## Ca2ZnSi in #38
r2SCAN results
remark: metallic, and in good metals electrons carry most of the heat
κ_el at 300 K from the Wiedemann–Franz relation: 21 W/m-K
B/G ratio: 1.41
longitudinal wave speed c_L: 5.52 km/s
S-wave velocity V_S: 3.34 km/s
mean sound speed: 3.69 km/s
Debye temperature: 375 K
minimum lattice thermal conductivity κ_min: 0.79 W/m-K

## ZrNi2P2 in I4/mmm
r2SCAN results
remark: metallic, and in good metals electrons carry most of the heat
κ_el at 300 K from the Wiedemann–Franz relation: 17 W/m-K
B/G ratio: 2.91
longitudinal wave speed c_L: 6.29 km/s
S-wave velocity V_S: 3.05 km/s
mean sound speed: 3.43 km/s
Debye temperature: 435 K
minimum lattice thermal conductivity κ_min: 1.3 W/m-K

## Sr2Cu3AlGe4 in #115
r2SCAN results
remark: metallic, and in good metals electrons carry most of the heat
κ_el at 300 K from the Wiedemann–Franz relation: 35 W/m-K
B/G ratio: 1.81
longitudinal wave speed c_L: 4.75 km/s
S-wave velocity V_S: 2.68 km/s
mean sound speed: 2.98 km/s
Debye temperature: 333 K
minimum lattice thermal conductivity κ_min: 0.79 W/m-K

## V2GaC MAX phase
r2SCAN results
remark: metallic, and in good metals electrons carry most of the heat
κ_el at 300 K from the Wiedemann–Franz relation: 34 W/m-K
B/G ratio: 1.43
longitudinal wave speed c_L: 7.51 km/s
S-wave velocity V_S: 4.51 km/s
mean sound speed: 4.99 km/s
Debye temperature: 653 K
minimum lattice thermal conductivity κ_min: 1.8 W/m-K

## SrCuSb in #187
r2SCAN+rVV10 results
remark: metallic, and in good metals electrons carry most of the heat
electronic thermal conductivity at 300 K from the Wiedemann–Franz law (PBEsol): 15 W/m-K
B/G ratio: 1.57
longitudinal wave speed c_L: 4.21 km/s
S-wave velocity V_S: 2.47 km/s
mean sound speed: 2.74 km/s
Debye temperature: 276 K
minimum lattice thermal conductivity κ_min: 0.58 W/m-K
expt.: SrCuSb (P63/mmc): longitudinal speed of sound = 4.237 km/s (polycrystal, 295 K, ultrasonic pulse), transverse speed of sound = 2.5 km/s (polycrystal, 295 K, ultrasonic pulse), mean speed of sound = 2.8 km/s (polycrystal, 99% dense, 295 K, sing-around ultrasonics), Debye temperature = 279 K (polycrystal, from elastic constants, from room-temperature ultrasonic sound velocities)

## Mg2Tl in P-62m
r2SCAN results
remark: metallic, and in good metals electrons carry most of the heat
κ_el at 300 K from the Wiedemann–Franz relation: 33 W/m-K
B/G ratio: 2.91
longitudinal wave speed c_L: 3.24 km/s
S-wave velocity V_S: 1.57 km/s
mean sound speed: 1.77 km/s
Debye temperature: 185 K
minimum lattice thermal conductivity κ_min: 0.44 W/m-K

## MgAu2Ga in #194
r2SCAN results
remark: metallic, and in good metals electrons carry most of the heat
κ_el at 300 K from the Wiedemann–Franz relation: 85 W/m-K
B/G ratio: 2.65
longitudinal wave speed c_L: 3.79 km/s
S-wave velocity V_S: 1.90 km/s
mean sound speed: 2.13 km/s
Debye temperature: 242 K
minimum lattice thermal conductivity κ_min: 0.61 W/m-K

## YRh3B2 in P6/mmm
r2SCAN results
remark: metallic, and in good metals electrons carry most of the heat
κ_el at 300 K from the Wiedemann–Franz relation: 24 W/m-K
B/G ratio: 1.99
longitudinal wave speed c_L: 6.51 km/s
S-wave velocity V_S: 3.57 km/s
mean sound speed: 3.98 km/s
Debye temperature: 503 K
minimum lattice thermal conductivity κ_min: 1.4 W/m-K

## Ca2YZn in #99
r2SCAN results
remark: metallic, and in good metals electrons carry most of the heat
κ_el at 300 K from the Wiedemann–Franz relation: 14 W/m-K
B/G ratio: 1.43
longitudinal wave speed c_L: 4.31 km/s
S-wave velocity V_S: 2.59 km/s
mean sound speed: 2.87 km/s
Debye temperature: 270 K
minimum lattice thermal conductivity κ_min: 0.53 W/m-K

## LaPt2Al3 in P6/mmm
r2SCAN results
remark: metallic, and in good metals electrons carry most of the heat
κ_el at 300 K from the Wiedemann–Franz relation: 30 W/m-K
B/G ratio: 2.20
longitudinal wave speed c_L: 4.79 km/s
S-wave velocity V_S: 2.55 km/s
mean sound speed: 2.85 km/s
Debye temperature: 320 K
minimum lattice thermal conductivity κ_min: 0.78 W/m-K

## BaYPt2 in #123
r2SCAN results
remark: metallic, and in good metals electrons carry most of the heat
κ_el at 300 K from the Wiedemann–Franz relation: 51 W/m-K
B/G ratio: 2.66
longitudinal wave speed c_L: 3.24 km/s
S-wave velocity V_S: 1.62 km/s
mean sound speed: 1.82 km/s
Debye temperature: 186 K
minimum lattice thermal conductivity κ_min: 0.43 W/m-K

## Sc3NiC4 in #71
r2SCAN results
remark: metallic, and in good metals electrons carry most of the heat
κ_el at 300 K from the Wiedemann–Franz relation: 21 W/m-K
B/G ratio: 1.41
longitudinal wave speed c_L: 8.94 km/s
S-wave velocity V_S: 5.40 km/s
mean sound speed: 5.97 km/s
Debye temperature: 797 K
minimum lattice thermal conductivity κ_min: 2.2 W/m-K

## TaNi2B2 in #139
r2SCAN results
remark: metallic, and in good metals electrons carry most of the heat
κ_el at 300 K from the Wiedemann–Franz relation: 58 W/m-K
B/G ratio: 1.62
longitudinal wave speed c_L: 7.00 km/s
S-wave velocity V_S: 4.08 km/s
mean sound speed: 4.52 km/s
Debye temperature: 634 K
minimum lattice thermal conductivity κ_min: 1.9 W/m-K

## Ca2Cu3 in #71
r2SCAN results
remark: metallic, and in good metals electrons carry most of the heat
κ_el at 300 K from the Wiedemann–Franz relation: 55 W/m-K
B/G ratio: 2.44
longitudinal wave speed c_L: 4.34 km/s
S-wave velocity V_S: 2.23 km/s
mean sound speed: 2.50 km/s
Debye temperature: 275 K
minimum lattice thermal conductivity κ_min: 0.67 W/m-K

## BaPdGe2 in #166
r2SCAN results
remark: metallic, and in good metals electrons carry most of the heat
κ_el at 300 K from the Wiedemann–Franz relation: 19 W/m-K
B/G ratio: 2.96
longitudinal wave speed c_L: 3.80 km/s
S-wave velocity V_S: 1.83 km/s
mean sound speed: 2.06 km/s
Debye temperature: 213 K
minimum lattice thermal conductivity κ_min: 0.50 W/m-K

## LaRh2GaGe in I4mm
r2SCAN results
remark: metallic, and in good metals electrons carry most of the heat
κ_el at 300 K from the Wiedemann–Franz relation: 28 W/m-K
B/G ratio: 1.89
longitudinal wave speed c_L: 4.86 km/s
S-wave velocity V_S: 2.71 km/s
mean sound speed: 3.01 km/s
Debye temperature: 337 K
minimum lattice thermal conductivity κ_min: 0.81 W/m-K